WZ aluminium arsenide, (10-10) surface plane, 6.9 Å thick layer by DFT (LDA) -> theoretical E_gap 1.6 eV; vs expt.: bulk AlAs (F-43m): band gap 2.16 eV
Ge5Si (Cm, no. 8), point defect V_Ge^{0} (next to 3 Ge and 1 Si), 30 atoms per supercell by DFT-PBEsol -> mean outward NN displacement Δr around the defect -0.394 Å, displacement d_max of the most displaced host atom 0.509 Å
Ga2Al2AsP3 (Fmm2) by SevenNet-0 (machine-learned potential) -> average volume per atom 21 Å³/atom
PbK2SiTe4 (C2/m, no. 12), (0 1 0) surface plane, 8.4 Å thick layer by DFT-PBE -> average distance from each atom to its closest neighbor 2.883 Å, slab thickness between the outermost nuclei 8.814 Å, shortest interatomic distance 2.529 Å